DFT results

Formula  Symmetry  System  Theory  Atomic volume [Å3/atom]  experimental value
Sr3NiO5  C2/m  -  r²SCAN+U  14.2  -
Al3MoO6  Pna21  -  r²SCAN+U  10.1  -
Rh₃MnSb₄  C2/m  -  r²SCAN+rVV10  19.5  -
V₃Mg₂O₈  P6₃mc  -  HSE06  10.5  -
chromium(II) chloride  I4₁/a  -  r²SCAN+rVV10  22.6  CrCl2 (Pnnm): volume 22.88 Å³/atom (diffraction)
MoNbSr₂O₆  P2₁/c  -  HSE06  12.9  -
Sc₂Si₅Sb₃  Cmcm  -  r²SCAN+rVV10  23.7  -
Pd₂CaSeO₆  Cmmm  -  r2SCAN  12.0  -
VBaO₃  R3̄m  -  r2SCAN  13.2  -
RuCa₂SbO₇  Imma  -  r2SCAN  12.4  -
GaGe₃N₅  Pm  nonmagnetic calculation  r2SCAN  12.1  -
CsCl-type MnV  -  -  OFR2  11.5  volume 12.19 Å³/atom (diffraction)
Ca2MgBe6Al3P9  P63  -  r2SCAN  17.1  -
NbVO4F2  P3  -  r²SCAN+rVV10  12.4  -
W₂La₂O₇  I4₁/a  -  r²SCAN+U  13.7  -
ZrCu₃O₅  P2₁/c  -  r2SCAN  11.1  -
FeCu₂F₆  P1̄  -  r²SCAN+U  11.7  -
NiW2O6  P42/mnm  -  r²SCAN+U  10.8  -
WNa₄O₅  P1̄  -  r2SCAN  11.8  -
RuFeSi  Pnma  -  PBEsol  11.7  -
MgFe2Ni3Sb3  P3m1  -  r2SCAN  17.1  -
antiperovskite Mn3SnN  Pm-3m  -  r2SCAN  13.7  -
FeMnF₆  C2/c  -  r²SCAN+U  12.6  -
Ti₃ScCu₃O₉  P3  -  r2SCAN  11.7  -
SnZrHfO₅  P2₁/c  -  r²SCAN+rVV10  13.6  -
WIn₂O₇  P1̄  -  r²SCAN+rVV10  12.5  -
IrCo₂Fe₃  P3̄m1  -  r²SCAN+rVV10  12.2  -
AlFe₂Si₄  Fmm2  -  r2SCAN  12.4  -
MoCs₂OCl₅  Cmcm  -  r²SCAN+U+rVV10  27.9  -
ScGeNbO₆  Pnc2  -  r2SCAN  10.8  -
MgLi₂As₂  Cm  -  r²SCAN+rVV10  18.1  -
Ba2O(O2)  C2/m  -  r2SCAN  19.0  -